Simulation summary

## CrB-type YGe(111)
r²SCAN results
workfunction: 3.7 eV

## ScTi2N2 (No. 71)
isotropic Eliashberg theory in r2SCAN results
isotropic Eliashberg Tc: 3.8 K

## Be4Te3Se (No. 115)
Boltzmann equation in r2SCAN+rVV10 results
relative coherence contribution to the lattice thermal conductivity at 300 K (dispersion-corrected r2SCAN): 0.18 %
κL anisotropy (max/min) at 300 K from the r²SCAN phonon BTE: 1.42
minimum over directions of the lattice thermal conductivity κl at 300 K from r2SCAN Boltzmann transport: 33.18 W m-1 K-1
mean relative phonon linewidth at 300 K (dispersion-corrected r2SCAN): 0.3 %
Tr(κL)/3 at 300 K from DFT (r2SCAN) and the Boltzmann transport equation: 42.36 W m-1 K-1

## Ti4N5 (No. 87), compare: mixture
RPBE results
volume calculated with the RPBE functional: 10.49 Å³/atom
energy of formation E_f at the RPBE level: -1.300 eV per atom

## Zr4InGe7 (Pmm2), spin-orbit: if heavy
r²SCAN results
300 K resistivity of 8-nm-wide square nanowires from r2SCAN, corrected for spin-orbit interaction where applicable: 43.2 micro-ohm cm

## Sr3Nb2O7 (Cmcm)
r²SCAN results
ΔEf: -3.1 eV per atom

## Sb2TeS2 (No. 166)
AMSET without the carriers' screening of phonons (r2SCAN's bands fitted to HSE06's, with spin-orbit coupling) results
n-type carrier mobility at 300 K computed with AMSET: 206 cm²/Vs
n-type PF_max at 300 K calculated with AMSET: 16.2 μW/(cm K²)
thermoelectric power from AMSET for 10¹⁹ electrons/cm³ at 300 K: -227 μV/K
peak dimensionless figure of merit for electron carriers at 300 K with an assumed phonon thermal conductivity κph: 0.40
electron drift mobility along the second-best axis at T = 300 K from AMSET: 280 cm²/Vs
Fröhlich scattering rate for electrons in the pristine material at 300 K: 39.0 per ps

## Bi3Sb (No. 160)
r2SCAN+rVV10, quasi-harmonic to first order results
r2SCAN average linear TEC in the range 300–1000 K: 11.9 ×10⁻⁶ K⁻¹
r2SCAN thermal pressure coefficient at 300 K: 1.12 MPa/K
r2SCAN Grüneisen parameter γ at 300 K: 0.94
average linear thermal expansion coefficient at 300 K (dispersion-corrected r2SCAN): 11.97 ×10⁻⁶ K⁻¹

## Sr3Ge2O7 (No. 139)
HSE results
atomic volume: 12 Å³/atom

## SrMg2Ga2N4 (No. 8)
r²SCAN results
volumetric mass density: 4.77 g/cm³
formation energy with respect to competing phases: -28 meV/atom
cohesion energy: 4.17 eV per atom
expt.: SrMg2Ga2N4 (tetragonal, I4/m): density = 4.77 g/cm³ (173 K, calculated from X-ray cell)

## Tc8Rh (No. 139)
r²SCAN results
G-modulus: 144 GPa
modulus of elasticity in tension: 375 GPa

## ScGaO3 (P63cm)
r²SCAN results
remark: without LO-TO splitting
maximum zone-center phonon frequency (no LO-TO splitting): 718 cm^-1

## HgCd2Te2Se (I-4m2)
r2SCAN+rVV10 results
net spin moment: 0.0 μB per atom

## Y6MnSi2S14 (P3)
r²SCAN results
atomic volume: 21 Å³/atom

## Cu2Ga3 (P-3m1)
r2SCAN, from the Fermi surface results
directionally averaged Drude plasma energy: 7.82 eV

## InIr2O6 (P21/m)
r²SCAN results
net spin moment: 0.0 μB per atom

## CuNbO3 (No. 12), element: O, site: O2
BSE on r2SCAN results
E_CBM − E_peak for the first O K-edge XANES peak (BSE): 1.0 eV
O K-edge linear dichroism: 5.46 Mb

## TlMn2S4 (P2/m)
r2SCAN+U results
G-modulus: 16 GPa
modulus of elasticity in tension: 41 GPa

## Sc3ZrCu2 (No. 123)
r2SCAN+rVV10 results
G-modulus: 44 GPa
modulus of elasticity in tension: 112 GPa

## CdGa10O16 (No. 160)
HSE results
computed VBM–CBM gap: 3.6 eV

## Mg6SeS5 (No. 12)
HSE results
lattice thermal conductivity (LTC) along the highest-LTC direction, HSE06-BTE, 300 K: 6.33 W m-1 K-1

## MgZnTeSe(120) (No. 29)
r²SCAN results
surface formation energy: 0.4 J/m²

## TiTaO4 (No. 109)
r2SCAN+U results
volumetric mass density: 7.09 g/cm³
formation energy with respect to competing phases: -46 meV/atom

## Na4UO5 (No. 87)
r2SCAN+rVV10 results
volumetric mass density: 5.35 g/cm³
formation energy with respect to competing phases: -70 meV/atom
cohesion energy: 5.03 eV per atom

## In4As3Se(101) (No. 121)
r2SCAN+rVV10 results
surface formation energy: 0.5 J/m²

## Ba2YInTe5 (No. 36)
r²SCAN results
ΔEf: -1.6 eV per atom

## CaCoTi(PO4)3 (No. 161)
r2SCAN+U results
remark: without scattering by spins
κL along a at 300 K (BTE, r2SCAN+U): 1.88 W m-1 K-1
κ_lat,b (300 K, BTE, r²SCAN+U): 1.88 W m-1 K-1
lattice thermal conductivity along the c axis at 300 K (BTE, r2SCAN+U): 1.83 W m-1 K-1
phonon thermal conductivity κph in the direction where it is highest, from the Boltzmann equation with r2SCAN+U at 300 K: 1.88 W m-1 K-1
average κL at 300 K without isotope scattering (r2SCAN+U, phonon BTE): 1.86 W m-1 K-1

## 1T-hafnium diselenide (No. 164)
Boltzmann equation in r2SCAN+rVV10 results
off-diagonal share of the lattice thermal conductivity at 300 K from r2SCAN Boltzmann transport: 0.84 %
κL,max/κL,min (r2SCAN+vdW, 300 K): 5.15
minimum over directions of the lattice thermal conductivity κl at 300 K from r2SCAN Boltzmann transport: 2.21 W m-1 K-1
mean relative phonon linewidth at 300 K (dispersion-corrected r2SCAN): 2.8 %
Tr(κL)/3 at 300 K from DFT (r2SCAN) and the Boltzmann transport equation: 8.35 W m-1 K-1

## KPd2Pb2 (No. 139)
r²SCAN results
hyperbolic bandwidth: 0.00 eV
C* (CIE L*C*h): 7
CIELAB lightness: 78
colour coordinate a*: -3
b* (yellowness/blueness): 7
lowest principal plasma energy: 3.80 eV

## alpha-UO3 (P-3m1), no spin
HSE results
atomic volume: 12 Å³/atom
expt.: UO3 (Pm-3m): volume = 18.06 Å³/atom (diffraction)

## InTiN2 (R-3m), gap: HSE06
Meep, on PBEsol results
mask-induced best-focus difference between two pitches: 5.8 nm
image contrast of the mask's dense lines: 94.4 %

## Sr4In3 (No. 148)
r2SCAN with the coupling to phonons results
Sommerfeld constant from r2SCAN with any spin-orbit coupling correction included: 16.08 mJ/(mol K²)